Simulation summary

Li2V(PO4)F2 (space group P21/m)
functional: r2SCAN+U
volume: 12.5 Å³/atom

Ba2GeTe2Se2 (space group P21/m)
functional: r2SCAN+rVV10
volume: 33.9 Å³/atom
observed: volume = 33.13 Å³/atom (diffraction)

CuGa2 (space group Fm-3m)
functional: r2SCAN
bulk modulus: 92 GPa

Tl8BaCaTe6 (space group I4/m)
functional: r2SCAN+rVV10
formation energy: -0.76 eV/atom

PdIn2Se4 (space group P21/c)
functional: r2SCAN+rVV10
formation energy: -0.58 eV/atom

CoHfS3 (space group P21/m)
functional: HSE06+D3
remark: the magnetic order is undecided
magnetic moment: 0.00 μB/atom

WRh3As5 (space group P-6m2)
functional: r2SCAN+rVV10
formation energy: -0.13 eV/atom

LiScGeS4 (space group Pnma)
functional: G0W0 from r2SCAN, before the exciton
computed band gap by G0W0, before the exciton: 2.88 eV

CoTiW2S6 (space group Cmcm)
functional: r2SCAN+rVV10
density: 6.80 g/cm³
energy above competing phases: 54 meV/atom
cohesive energy: 5.49 eV/atom
states at Fermi level: 0.16 per eV per atom

Co3Ni (space group Pm-3n)
functional: r2SCAN
shear modulus: 45 GPa
Young's modulus: 125 GPa

Ni3CrTh8Si2O14 (space group Amm2)
functional: r2SCAN
bulk modulus: 176 GPa

La2GeVN5 (space group Ima2)
functional: the learned potential PET-OMATPES, at its own relaxed structure and not DFT's
volume in a learned potential, at its own relaxed structure: 13.64 Å³ per atom
formation energy in a learned potential, at its own relaxed structures: -1.113 eV per atom
energy above rivals in a learned potential, at its own relaxed structures: 74 meV per atom

MnRhZrO5 (space group P21/c)
functional: PET-OMat, harmonic, on a structure that the potential relaxed and DFT didn't
lowest optical phonon at Γ (negative if imaginary) by a learned potential: -199 cm⁻¹
highest phonon at Γ without the LO shift by a learned potential: 760 cm⁻¹
lowest phonon among the waves that double the cell (negative if imaginary) by a learned potential: -199 cm⁻¹
most imaginary phonon (negative, or 0 if there is none) by a learned potential: -199 cm⁻¹
top of the phonon spectrum by a learned potential: 760 cm⁻¹

MgGa2GeN4 (space group Cmc21)
functional: r2SCAN
volume: 11.6 Å³/atom

K6Be4O(CO3)6 (space group R-3)
functional: r2SCAN
formation energy: -2.08 eV/atom

Cr(BF4)F2 (space group P-1)
functional: r2SCAN+U
density: 3.11 g/cm³
energy above competing phases: 23 meV/atom